DFT results

With GGA-PBEsol, we obtain for Mg2BaSi2O7 (C2/c) (+2% strain along the [100] axis, no transverse cell relaxation) an electron effective mass m* of 0.42 mₑ. With r2SCAN meta-GGA, we obtain for MnZrO4 (P2_1/c) (P = 1.5 GPa) (remark: doubtful) an electron effective mass m* of 0.67 mₑ. Calculations on Pb5Mg2Se2Te5 (R3m) with r2SCAN meta-GGA (remark: doubtful: the gap is so narrow that the bands may be inverted) yield an electron effective mass m* of 0.63 mₑ. Calculations on C4HN5 (P2_1/c) with HSE06+D3(BJ) yield an electron effective mass m* of 2.29 mₑ. With GGA-PBEsol, we obtain for CuSrSeF (P4/nmm) (+1.5% (001) biaxial strain, out-of-plane dimension fixed) an electron effective mass m* of 0.23 mₑ. Calculations on PbTiSr2O6 (R3) (lattice parameters set to Sr2ZrPbO6 values) with HLE17 yield an electron effective mass m* of 0.53 mₑ. Calculations on Ga4InP2As3 (Imm2) with GGA-PBEsol yield an electron effective mass m* of 0.04 mₑ. Calculations on cubic CaSiO3 perovskite (P = 3 GPa) with DFT-LDA yield an electron effective mass m* of 0.43 mₑ. With r2SCAN meta-GGA, we obtain for LaBaBS4 (C2/m) an electron effective mass m* of 0.91 mₑ. With GGA-PBEsol, we obtain for CaK2I4 (I4/mmm) an electron effective mass m* of 0.44 mₑ. Calculations on SnH3Cl (Cmc2_1) (P = 1 GPa) with HSE06+D3 yield an electron effective mass m* of 0.46 mₑ. Calculations on HfAg2Rb2Se4 (C222) with r2SCAN meta-GGA yield an electron effective mass m* of 0.35 mₑ. Calculations on SnTi2Hf2S10 (C2/m) with rev-vdW-DF2 (remark: doubtful) yield an electron effective mass m* of 0.67 mₑ. With GGA-PBEsol, we obtain for Bi2S3 (Pccn) ((001) plane strained biaxially by +0.8%) (remark: doubtful) an electron effective mass m* of 0.67 mₑ. Measurements on Bi2S3 (Pnma) find an electron mass of 0.76 m_e (polycrystal, 3.4e+19 carriers per cm³, 295 K). Calculations on Hg2Cd5S6Se (R3m) with r2SCAN meta-GGA yield an electron effective mass m* of 0.08 mₑ. With r2SCAN meta-GGA, we obtain for GaScY6N8 (P2/m) ((001) plane strained biaxially by -1.5%) an electron effective mass m* of 0.24 mₑ.